DFT results

In experiments on SrF2 (Fm-3m), the bulk modulus is 69.87 GPa (fluorite, single crystal, from stiffness constants). At the r²SCAN, Reuss's bound at 300 K level, cubic SrF2 in Fm-3m shows a bulk elastic modulus of 69 GPa. At the vdW-DF-cx level, goslarite (ZnSO4·7H2O) shows a bulk elastic modulus of 28 GPa. Experiment gives Ti2AlC (P63/mmc) a bulk modulus of 144 GPa (polycrystal, ultrasonic speeds of sound). At the r²SCAN+rVV10 level, Ti2AlC MAX phase in P63/mmc shows a bulk elastic modulus of 149 GPa. Experimentally, Re2C (P63/mmc) has a bulk modulus of 375 GPa (single crystal, single-crystal XRD under compression). At the HSEsol level, hexagonal Re2C in P63/mmc, hexagonal shows a bulk elastic modulus of 467 GPa. In experiments on Mn3O4 (I41/amd), the bulk modulus is 137.4 GPa. According to revPBE+D3, tetragonal Mn3O4 in I41/amd, tetragonal (remark: D3 may have made this false) has a bulk elastic modulus of 124 GPa. Measurements on IrAs3 (Im-3) find a bulk modulus of 150 GPa (skutterudite). At the BLYP level, skutterudite IrAs3 shows a bulk elastic modulus of 107 GPa. Experimentally, TiFeO3 (R-3) has a bulk modulus of 177 GPa (high-pressure X-ray diffraction). At the r²SCAN+D3, under hydrostatic pressure level, ilmenite TiFeO3 in R-3, rhombohedral shows a bulk elastic modulus of 206 GPa. Experiment gives GaP (F-43m) a bulk modulus of 91 GPa (zincblende). According to revPBE, zinc-blende GaP in F-43m has a bulk elastic modulus of 73 GPa. In the lab, SnMg2 (Fm-3m) shows a bulk modulus of 41 GPa. At the RPBE level, cubic SnMg2 shows a bulk elastic modulus of 38 GPa. As measured, Bi2Se3 (R-3m) has a bulk modulus of 32.9 GPa (powder, equation-of-state fit). According to BEEF-vdW, Reuss's bound, as under hydrostatic pressure, alpha-Bi2Se3 has a bulk elastic modulus of 12 GPa. At the vdW-DF3-opt2 level, cubic Ni3Si in Pm-3m, cubic shows a bulk elastic modulus of 223 GPa. Measurements on SnMn3 (P63/mmc) find a bulk modulus of 64.5 GPa (hexagonal kagome, antiferromagnetic, single crystal, 300 K, resonant ultrasound spectroscopy). According to rev-vdW-DF2, hexagonal SnMn3 in P63/mmc, hexagonal has a bulk elastic modulus of 123 GPa. According to SCAN, Reuss's bound, as under hydrostatic pressure, orthorhombic ZnBaF4 in Cmc21, orthorhombic has a bulk elastic modulus of 59 GPa. Experimentally, AlTi2N (P63/mmc) has a bulk modulus of 169 GPa (MAX phase). At the PBEsol, Reuss's bound at 300 K, on the crystal relaxed again in that level, hexagonal AlTi2N in P63/mmc, hexagonal shows a bulk elastic modulus of 159 GPa. Experiment gives SnBaO3 (Pm-3m) a bulk modulus of 146 GPa (cubic, ceramic). According to B3LYP, cubic perovskite SnBaO3 has a bulk elastic modulus of 146 GPa. When BeO (P63mc) is measured, the bulk modulus is 222.83 GPa (wurtzite, 298 K, isothermal, Hill average of single-crystal elastic constants, ultrasonic pulse). According to optB88-vdW, wurtzite BeO in P63mc has a bulk elastic modulus of 215 GPa. When WBaO4 (I41/a) is measured, the bulk modulus is 57 GPa. According to LDA, under hydrostatic pressure, scheelite-type WBaO4 has a bulk elastic modulus of 70 GPa. According to AM05, Na3Li(SO4)2·6H2O in R3c has a bulk elastic modulus of 28 GPa. Experimentally, Ca2N (R-3m) has a bulk modulus of 48.9 GPa (powder, synchrotron XRD in a diamond anvil cell without pressure medium). At the vdW-DF-cx level, rhombohedral Ca2N in R-3m, rhombohedral shows a bulk elastic modulus of 36 GPa. As measured, FeSe2 (Pnnm) has a bulk modulus of 114.1 GPa (marcasite-type orthorhombic, single crystal, 300 K, single-crystal X-ray microdiffraction in diamond anvil cell). At the r²SCAN+D4 level, marcasite-type FeSe2 in Pnnm shows a bulk elastic modulus of 128 GPa. In the lab, Os4CeP12 (Im-3) shows a bulk modulus of 150 GPa (filled skutterudite, LaFe4P12 type, x-ray diffraction). At the SCAN level, cubic Os4CeP12 in Im-3, cubic shows a bulk elastic modulus of 194 GPa. At the AM05 level, antifluorite Be2C shows a bulk elastic modulus of 205 GPa. Experimentally, Zn (P63/mmc) has a bulk modulus of 72 GPa (hcp). According to r²SCAN, hcp Zn has a bulk elastic modulus of 74 GPa. According to LAK, orthorhombic BeSiN2 in Pna21, orthorhombic has a bulk elastic modulus of 231 GPa. Measurements on RbF (Fm-3m) find a bulk modulus of 27.3 GPa (cubic, single crystal, 295 K, from single-crystal elastic constants). According to r²SCAN0, rock salt RbF has a bulk elastic modulus of 31 GPa. In the lab, InSb (F-43m) shows a bulk modulus of 46.5 GPa (zincblende, ultrasonic). According to rev-vdW-DF2, InSb has a bulk elastic modulus of 39 GPa. Experimentally, MgTiO3 (R-3) has a bulk modulus of 161 GPa (single crystal, high-pressure single-crystal X-ray diffraction). At the revPBE+D3 level, geikielite (MgTiO3) in R-3 shows a bulk elastic modulus of 169 GPa. As measured, CaCO3 (R-3c) has a bulk modulus of 76.1 GPa (Brillouin spectroscopy). At the MS2, Reuss's bound, as under hydrostatic pressure level, calcite CaCO3 shows a bulk elastic modulus of 76 GPa. When YSb (Fm-3m) is measured, the bulk modulus is 58 GPa (synchrotron powder X-ray diffraction under pressure). At the GGA-PBEsol level, rock salt YSb in Fm-3m, cubic shows a bulk elastic modulus of 66 GPa. Experiment gives MoSe2 (P63/mmc) a bulk modulus of 45.7 GPa (2H, high-pressure X-ray diffraction). At the rVV10, Reuss's bound, as under hydrostatic pressure level, 2H-MoSe2 in P63/mmc, hexagonal shows a bulk elastic modulus of 41 GPa. Measurements on Ba2YCu4O8 (Cmmm) find a bulk modulus of 118 GPa (powder, neutron diffraction). At the GGA-PBEsol level, Ba2YCu4O8 in Cmmm shows a bulk elastic modulus of 122 GPa. At the PBE+U level, orthorhombic MnBaF4 in Cmc21, orthorhombic shows a bulk elastic modulus of 52 GPa.